Computed values

Ta2Pd [Fmmm] by PET-OMat-S (machine-learned potential) => bulk modulus 187 GPa
ZrGeO4 [I41/amd] by PET-OMAD-S (machine-learned potential) => bulk modulus 198 GPa [expt.: ZrGeO4 (I41/a): bulk modulus = 238 GPa (high-pressure angle-dispersive powder X-ray diffraction)]
In4SbP3 [Cm] by DFT (PBEsol) => bulk modulus 58 GPa
Ca3Sc4O9 [R3] by rigid-ion Morse (force field) => bulk modulus 149 GPa